Calculated properties

CsPuH2F6 (#15); r²SCAN; volume: 15.7 A^3/atom
Nb5Pt (#65); r²SCAN; volume: 17.5 A^3/atom
SrPdGe (#14); r²SCAN; volume: 23.6 A^3/atom
SrYAuTe2S (Cmcm); r²SCAN+rVV10; volume: 27.2 A^3/atom
ZrSnBi (P4/nmm); r²SCAN+rVV10; volume: 24.8 A^3/atom
Sc4TiCu5 (#123); r²SCAN; volume: 16.4 A^3/atom
C10H10Cd2N4O10 (#14); r²SCAN+rVV10; volume: 9.7 A^3/atom; vs experimental value: volume = 10.64 Å³/atom (296 K, diffraction)
HfRhPtZn (#119); r²SCAN; volume: 15.5 A^3/atom
C15H7BBr4F2N2 (#15); r²SCAN+rVV10; volume: 13.0 A^3/atom
Ag2TaSbO6 (#225); r²SCAN; volume: 12.2 A^3/atom
FeUSe3 (#63); r²SCAN; volume: 22.0 A^3/atom; vs experimental value: volume = 21.98 Å³/atom (297 K, diffraction)
Cs(NH3)NH2 (#62); r²SCAN; volume: 11.8 A^3/atom
SrCaLa2Ni (P4/mmm); r²SCAN; volume: 36.8 A^3/atom
Ti5Os4Be (#123); r²SCAN; volume: 14.2 A^3/atom
CaPd6Bi6 (#71); r²SCAN; volume: 22.0 A^3/atom
La2FeCo (#160); r²SCAN+rVV10; volume: 25.9 A^3/atom
ZnIn2 (#225); r²SCAN; volume: 23.3 A^3/atom
HfIn2 (#62); r²SCAN; volume: 21.9 A^3/atom
Ca5Cu2N4 (#130); r²SCAN; volume: 17.8 A^3/atom
Ca3Ag4Sn2 (C2/m); r²SCAN; volume: 24.4 A^3/atom
CeCu2Se3 (#11); r²SCAN+rVV10; volume: 22.3 A^3/atom
Na2CaMnF6 (#146); r²SCAN+U; volume: 13.8 A^3/atom
Ru2HfSn (#123); r²SCAN; volume: 16.4 A^3/atom
PbCuNiF6 (C2/c); r²SCAN+U; volume: 14.2 A^3/atom
Ti6NbBi (#38); r²SCAN; volume: 18.2 A^3/atom
Na3Pd3Cd2 (P-62m); r²SCAN; volume: 19.5 A^3/atom
Ti5Rh2In4 (#55); r²SCAN; volume: 17.8 A^3/atom
V2Fe3Ni3 (Pmmm); r²SCAN; volume: 11.4 A^3/atom
Ni2Pt6Ga (P42/mnm); r²SCAN; volume: 14.2 A^3/atom
SrRh (P63/mmc); r²SCAN; volume: 27.3 A^3/atom
KNiAs (#12); r²SCAN+rVV10; volume: 24.4 A^3/atom
Zr2Pd3Zn2 (C2/m); r²SCAN; volume: 17.0 A^3/atom